Simulation summary

Li2ZnSnO4 (space group I-4m2); r2SCAN meta-GGA; calculated least direct gap 3.47 eV
CuAlSeS (space group Cc, No. 9); HSE06 hybrid DFT; calculated least direct gap 2.68 eV; calculated band gap with spin-orbit coupling 2.67 eV; density 4.14 g/cm³; energy above competing phases 6 meV/atom
Y2Mo4O15 (space group P21/c); HSE06 hybrid DFT; calculated least direct gap 4.86 eV; calculated band gap with spin-orbit coupling 4.80 eV [measured: band gap = 3.5 eV (monoclinic, powder, UV-vis diffuse reflectance)]
CaSiTeO6 (space group P312); r2SCANh; calculated least direct gap 5.70 eV; density 4.59 g/cm³; energy above competing phases 8 meV/atom
pyrochlore samarium zirconate; HSE06 hybrid DFT (remark: 4f levels left out); calculated least direct gap 4.89 eV; calculated band gap with spin-orbit coupling 4.84 eV
Ba$_{4}$ZrAs$_{4}$ (space group P$\bar{4}$3n, No. 218); HSE06 hybrid DFT; calculated least direct gap 1.71 eV; calculated band gap with spin-orbit coupling 1.63 eV
Sr$_{4}$BiAsO (space group I4mm, No. 107); HSE06 hybrid DFT; calculated least direct gap 1.71 eV
Ga2SiI8 (space group C2/m); HSE06 hybrid DFT; calculated least direct gap 2.61 eV
pyrochlore Y2Hf2O7 (space group Fd-3m); HSE06 hybrid DFT; calculated least direct gap 4.80 eV; density 7.53 g/cm³; energy above competing phases 38 meV/atom
MgCd$_{2}$Se$_{2}$S (space group Cmc2$_{1}$, No. 36); HSEsol; calculated least direct gap 2.36 eV; calculated band gap with spin-orbit coupling 2.26 eV; density 4.67 g/cm³; energy above competing phases 44 meV/atom
LiCu3TiTe4 (space group P-43m); HSE06 hybrid DFT; calculated least direct gap 2.08 eV; calculated band gap with spin-orbit coupling 1.65 eV [measured: band gap = 1.34 eV (powder, diffuse reflectance)]
Hg$_{2}$CdSe$_{2}$S (space group Cm, No. 8); HSE06 hybrid DFT; calculated least direct gap 0.52 eV; calculated band gap with spin-orbit coupling 0.44 eV
AgTaWO6 (space group Ima2); r2SCAN meta-GGA; calculated least direct gap 3.03 eV
MgAl$_{2}$GeN$_{4}$ (space group I$\bar{4}$2m, No. 121); HSE06 hybrid DFT; calculated least direct gap 4.73 eV; density 3.90 g/cm³; energy above competing phases 41 meV/atom
CuBe2GaTe4 (space group I-42m); HSE06 hybrid DFT; calculated least direct gap 2.33 eV; calculated band gap with spin-orbit coupling 1.36 eV
Zr$_{3}$WN$_{6}$ (space group Cmc2$_{1}$, No. 36); r2SCAN meta-GGA; calculated least direct gap 2.28 eV
ordered CdTe$_{0.5}$S$_{0.5}$ (space group Cm, No. 8); HSE06 hybrid DFT; calculated least direct gap 1.42 eV; calculated band gap with spin-orbit coupling 1.29 eV
Sm$_{3}$GaO$_{6}$ (space group Cmc2$_{1}$, No. 36); HSE06 hybrid DFT (remark: 4f levels left out); calculated least direct gap 5.50 eV; calculated band gap with spin-orbit coupling 5.34 eV
NaBiGeTe$_{3}$ (space group P3m1, No. 156); HSE06 hybrid DFT; calculated least direct gap 1.52 eV; calculated band gap with spin-orbit coupling 0.38 eV
Mg$_{3}$Te$_{2}$Se (space group Cc, No. 9); HSE06 hybrid DFT; calculated least direct gap 3.20 eV
scrutinyite-type stannic oxide; HSE06 hybrid DFT; calculated least direct gap 3.22 eV; density 7.07 g/cm³ [measured: SnO2 (Pbcn): band gap = 3.74 eV (film, optical transmission); SnO2 (cassiterite, P42/mnm): density = 6.99 g/cm³ (gem-quality mineral)]
AgMg$_{2}$GaS$_{4}$ (space group Pmn2$_{1}$, No. 31); HSE06 hybrid DFT; calculated least direct gap 3.42 eV; density 3.30 g/cm³
Sr2HfS4 (space group Pbam); HSE06 hybrid DFT; calculated least direct gap 2.44 eV; calculated band gap with spin-orbit coupling 2.43 eV
FeC$_{3}$O$_{3}$S (space group P$\bar{1}$, No. 2); HSE06 hybrid DFT; calculated least direct gap 3.64 eV
laurite (ruthenium disulphide); HSE06 hybrid DFT; calculated least direct gap 2.11 eV [measured: smallest direct gap = 1.85 eV]
CuMg$_{2}$InSe$_{4}$ (space group Cm, No. 8); HSE06 hybrid DFT; calculated least direct gap 1.03 eV; density 4.39 g/cm³; energy above competing phases 28 meV/atom
chalcopyrite silver aluminum diselenide (space group I$\bar{4}$2d, No. 122); HSE06 hybrid DFT; calculated least direct gap 2.31 eV [measured: band gap = 2.55 eV]
Y$_{6}$MgSi$_{2}$S$_{14}$ (space group P3, No. 143); HSE06 hybrid DFT; calculated least direct gap 3.18 eV [measured: Y6MgSi2S14 (hexagonal, P63): band gap = 2.26 eV]
tetradymite-type Sb$_{2}$Te$_{2}$Se; HSE06 hybrid DFT; calculated least direct gap 0.70 eV; calculated band gap with spin-orbit coupling 0.41 eV [measured: band gap = 0.34 eV (296 K, optical transmission)]
nickel metasilicate (space group C2/c, No. 15); HSE06 hybrid DFT; calculated least direct gap 4.93 eV
BaYCuSe$_{3}$ (space group Cmcm, No. 63); HSE06 hybrid DFT; calculated least direct gap 2.09 eV; calculated band gap with spin-orbit coupling 1.68 eV
orthorhombic ZnGeN2 (space group Pna21); HSE06 hybrid DFT; calculated least direct gap 3.28 eV; density 6.06 g/cm³; energy above competing phases -201 meV/atom [measured: band gap = 3.2 eV (powder, diffuse reflectance at room temperature)]